Simulation summary

Within PBEsol, Li₃NpO₄ (lithium neptunium oxide) [Fmmm, No. 69] is found to have a Hill shear modulus of 55.62 GPa, a Young's modulus (Voigt–Reuss–Hill average) of 139.7 GPa, a max. atomic spin moment m_s of 1.650 μ_B, a VRH Poisson's ratio of 0.256, a polycrystalline longitudinal elastic wave velocity v_l of 5.115 km/s and a S-wave velocity of the polycrystalline material of 2.930 km/s.

Within MACE-MPA-0 (machine-learned potential), intermetallic NiIn₅ [I4/mcm, No. 140] is found to have a lowest zone-center optical phonon frequency (negative if imaginary) of 39.63 cm-1.

Within PBEsol, MgAg₂SnS₄ (magnesium silver tin sulfide) [I222, No. 23] is found to have an enthalpy of formation of -0.5 eV atom⁻¹.

Within M06-SX, CuHgScTe3 [Cm] is found to have a computed minimum vertical band gap of 1.873 eV.

SrCu₂O₂ (strontium copper oxide) [I4₁/amd, No. 141] was studied in r2SCAN (remark: doubtful), where its effective mass of electrons equals 0.53 m_e.

In experiments on Zr3Sn (Pm-3n), the volume is 22.31 Å³/atom (diffraction). Within r2SCAN, intermetallic Zr₃Sn [I4̄, No. 82] is found to have a mean atomic volume of 24 Å³/atom.

As measured, unstrained Cr5Ru3 (phase not stated) has a band gap of 0 eV (a metal, no gap). Within r2SCAN, Cr5Ru3 [Cmmm] (on the lattice of Cr5Fe3) is found to have a computed energy band gap of 0.0 eV.

Within PBEsol, YZr₄O₁₀ (yttrium zirconium oxide) [I4/m, No. 87] ([110], [001] shear strain component = +4.5%) is found to have an electronic density of states near the Fermi level (within about 0.4 eV) of 0.512 states/eV per atom, a strain energy E_s of 4.608 meV/atom and a shear stress of 2.922 GPa.

Within HSE06, Cs₄Rb₄ZnHgBi₄ [C2/m, No. 12] (at 0.5 gigapascals) is found to have an effective mass of electrons of 0.24 m_e.

Within PET-OMat-S+D3(BJ) (machine-learned potential), Zn5In2S8 [I-4m2] (-1.6% uniaxial strain along [110]) is found to have a mean atomic volume of 21 Å³/atom.

Cu₂GaMnSe₄ (copper gallium manganese selenide) [C2, No. 5] was studied in PBEsol, where its crystallographic density D_x equals 5.524 g/cm³ and its average distance from each atom to its closest neighbor equals 2.389 Å.

Mo₂STe₃ [P6̄m2, No. 187] (12% unlike-species pairs, P3m1 ordering) was studied in LDA, where its enthalpy of formation equals -0.4 eV atom⁻¹.

Mn₂TiS₄ (manganese titanium sulfide) [Cm, No. 8] ((001)-plane biaxial strain: +1.6%, cell clamped out of plane) was studied in PBEsol, where its magnetic moment per atom equals 0.5 μB per atom.

Rb₂SnSeTe [P2₁/m, No. 11] was studied in r2SCAN, where its mean atomic volume equals 43 Å³/atom.

Ni2CuZn [Fm-3m] was studied in LDA, where its electronic density of states near the Fermi level (within about 0.2 eV) equals 0.266 states/eV per atom and its Fermi-surface average of v_F equals 6.284 10⁵ m/s.

intermetallic CoAuCuIn₃ [P3̄m1, No. 164] was studied in PBEsol, where its enthalpy of formation equals 0.0 eV atom⁻¹.

Sn₂BO₃Br [P321, No. 150] was studied in PBEsol (remark: without LO-TO splitting), where its maximum zone-center phonon frequency (no LO-TO splitting) equals 1193 cm-1.

Within SevenNet-l3i5 (machine-learned potential), VNi₂Si₂ (vanadium nickel silicide) [I4/mmm, No. 139] is found to have an enthalpy of formation of -0.3 eV atom⁻¹.

Within PBEsol, PbMoF₆ (lead molybdenum fluoride) [P312, No. 149] is found to have an enthalpy of formation of -2.4 eV atom⁻¹.

Within PBEsol, intermetallic TiZrCr [Imma, No. 74] is found to have a mean atomic volume of 16 Å³/atom.

Within r2SCAN, CaZrIrAl [F-43m] is found to have a Hill shear modulus of 49.72 GPa, a Young's modulus (Voigt–Reuss–Hill average) of 132.0 GPa, a C11 of 192.2 GPa, a C12 of 94.84 GPa and a C44 of 50.45 GPa.

Within optB88-vdW, K₂MoOCl₅ (potassium oxopentachloromolybdate(V)) [I4mm, No. 107] is found to have a computed energy band gap of 0.6 eV.

CoPtNi₂Si₄ (cobalt platinum nickel silicide) [Pm, No. 6] (uniaxially strained by +1% along [100]) was studied in MS2, where its electronic density of states near the Fermi level (within about 0.2 eV) equals 0.257 states/eV per atom.

RaAs₂O₆ [P3̄1m, No. 162] (uniaxially strained by +0.8% along [11̄00]) was studied in PBEsol, where its mean atomic volume equals 14 Å³/atom.

ZrCo2Al [P4/mmm] (P4/mmm order with 67% unlike pairs) was studied in PBEsol, where its crystallographic density D_x equals 7.268 g/cm³ and its average distance from each atom to its closest neighbor equals 2.598 Å.

monoclinic fergusonite lutetium niobate (uniaxially strained by -1% along [010]) was studied in MACE-MPA-0+D3(BJ) (machine-learned potential), where its mean atomic volume equals 12 Å³/atom.

MnFeS₂ (manganese iron sulfide) [P4̄m2, No. 115] ((001)-plane biaxial strain: -1%) was studied in LDA (remark: not the ground state), where its electronic density of states near the Fermi level (within about 0.2 eV) equals 1.099 states/eV per atom, its Fermi-surface average of v_F equals 2.138 10⁵ m/s, its spin polarization near E_F equals -19.47 % and its max. atomic spin moment m_s equals 0.237 μ_B.

Within PBEsol, Co4Pd3Mn2 [C2/m] is found to have a mean atomic volume of 13 Å³/atom.

Ag4SeF2 [P2/m] was studied in MS-B86bl, where its electronic density of states near the Fermi level (within about 0.2 eV) equals 0.132 states/eV per atom.

Ca4PbBi2O2 [Pmm2] was studied in SevenNet-0+D3(BJ) (machine-learned potential), where its Hill shear modulus equals 16.95 GPa, its Young's modulus (Voigt–Reuss–Hill average) equals 45.82 GPa, its VRH Poisson's ratio equals 0.352, its polycrystalline longitudinal elastic wave velocity v_l equals 3.465 km/s, its S-wave velocity of the polycrystalline material equals 1.657 km/s and its Θ_D (elastic) equals 191.2 K.

intermetallic BaSrAgBi [F4̄3m, No. 216] ((111)-plane biaxial strain: -2%) was studied in r2SCAN, where its lattice parameter along the a axis equals 8.176 Å, its crystallographic density D_x equals 6.591 g/cm³, its average distance from each atom to its closest neighbor equals 3.501 Å, its minimum first-shell distance around Sr equals 3.487 Å, its distance from strontium to the furthest atom in its first coordination sphere equals 3.699 Å and its relative change in the (111) interplanar spacing equals 1.896 %.

Within PBEsol, intermetallic Fe₁₄CoNi [I4/mmm, No. 139] ((001)-plane biaxial strain: +1%) is found to have a lattice parameter along the a axis of 5.654 Å, a lattice constant c of 11.10 Å, a crystallographic density D_x of 8.417 g/cm³, an average distance from each atom to its closest neighbor of 2.427 Å, a minimum first-shell distance around Ni of 2.448 Å and a distance from nickel to the furthest atom in its first coordination sphere of 2.448 Å.